DFT results

hybrid DFT (HSE06) predicts that a two-dimensional crystal of ordered BiSbTe<sub>0.5</sub>Se<sub>2.5</sub> has a CBM depth below vacuum of 4.9 eV.

RPBE predicts that hcp Os has a near-Fermi-level density of states (DOS, window half-width ≈ 0.4 eV) of 0.608 states/eV per atom.

DFT (LDA) predicts that Zn8S7Se (P3m1) has a calculated largest gap near E<sub>F</sub> of 1.609 eV and a calculated E<sub>LUMO</sub> − E<sub>HOMO</sub> of 1.609 eV.

As measured, SnO2 (Pbcn) has a = 4.714, b = 5.727, c = 5.214 Å (powder, X-ray diffraction, on the paper's own axes). As measured, SnO2 (cassiterite, P42/mnm) has a density of 6.992 g/cm³ (299 K, X-ray diffraction). DFT (r2SCAN) predicts that columbite-type SnO<sub>2</sub> has a lattice parameter a of 4.739 angstrom, a lattice parameter b of 5.753 angstrom, a unit-cell parameter c of 5.248 angstrom, a D<sub>calc</sub> of 6.996 g/cm3, an average nearest-neighbor distance ⟨d<sub>NN</sub>⟩ of 2.038 angstrom and a separation of the closest pair of atoms of 2.038 angstrom.

rigid-ion Morse (force field) gives a (1 0 0) slab of ordered Mg<sub>0.6</sub>Zn<sub>0.4</sub>O (No. 12) (4.4 Å film) a surface energy γ of 2.9 J m⁻².

DFT (PBE) gives a (100) thin film of Al<sub>2</sub>Cu (about 9 Å thick, with In for the outermost Al) an average nearest-neighbor distance ⟨d<sub>NN</sub>⟩ of 2.551 angstrom, a distance between the outermost atomic planes of 8.751 angstrom and a distance from a substituent to the closest unsubstituted atom of the slab of 2.741 angstrom.

DFT (PBE) gives a (11-20) slab of ordered Sn<sub>0.25</sub>Ge<sub>0.75</sub> (No. 160) (4.2 Å film, hydrogen-capped) a nucleus-to-nucleus film thickness excluding hydrogen atoms of 2.168 angstrom and a shortest distance between non-H atoms of 2.459 angstrom.

MACE-MPA-0 (machine-learned potential) gives a neutral vacancy on the Cd sublattice (VCd) in ordered Zn<sub>0.25</sub>Cd<sub>0.75</sub>O (No. 215) (32-atom cell, from the pure elements) an E<sub>f</sub> of 4.1 eV.

hybrid DFT (HSE06) gives a (11-20) slab of ordered Mg<sub>0.5</sub>Zn<sub>0.5</sub>Se (No. 160) (12.2 Å film) a calculated electronic band gap of 3.2 eV.

DFT (PBE) gives a (0 0 1) slab of CdAs (No. 61) (12.3 Å film) an average nearest-neighbor distance ⟨d<sub>NN</sub>⟩ of 2.567 angstrom, an extent of the slab's atomic coordinates along the surface normal of 10.06 angstrom and a separation of the closest pair of atoms of 2.483 angstrom.

DFT (r2SCAN) gives a Se-for-As substitution (SeAs) in ordered AlSb<sub>0.5</sub>As<sub>0.5</sub> (No. 115) (1 in 8) (remark: doubtful: it includes the strain energy of another functional's geometry) an energy of substitution of 0.7 eV.

DFT (PBEsol) gives TaVO<sub>5</sub> (No. 11) (remark: doubtful: it includes the strain energy of another functional's geometry) a formation energy of -2.6 eV/atom.